Simulation summary

DFT (r2SCAN) gives B2 TiRu (Pm-3m) (+1.6% biaxial strain in the (110) plane) a density of states N(E) averaged over approximately E$_F$ ± 0.2 eV of 0.240 states/eV per atom, an average Fermi velocity of 6.535 10⁵ m/s, an elastic strain energy of 8.662 meV per atom and a direction-averaged in-plane stress σ$_{ip}$ (positive for tension) of 5.813 GPa.
DFT-PBE predicts that tetragonal indium sodium oxide (InNaO) (P4/mmm) (+0.5% equibiaxial strain in (001)) has a density of states N(E) averaged over approximately E$_F$ ± 0.2 eV of 0.219 states/eV per atom, an elastic strain energy of 0.199 meV per atom and a direction-averaged in-plane stress σ$_{ip}$ (positive for tension) of 0.391 GPa.
DFT (r2SCAN) predicts that L10 iron platinum (at 5 GPa) has a density of states N(E) averaged over approximately E$_F$ ± 0.2 eV of 0.583 states/eV per atom, an average Fermi velocity of 5.720 10⁵ m/s, a spin polarization near E$_F$ of -51.59 % and a maximum local spin moment of 3.189 μB. Experimentally, FePt (P4/mmm) has an ordered moment of 2.8 μB (for Fe, by neutron diffraction, on a bulk sample).
DFT-PBEsol gives tetragonal ordered Si$_{1.5}$Ge$_{0.5}$C (I-4m2) (+1.6% strain along [110], no Poisson relaxation) a density of states N(E) averaged over approximately E$_F$ ± 0.2 eV of 0.201 states/eV per atom.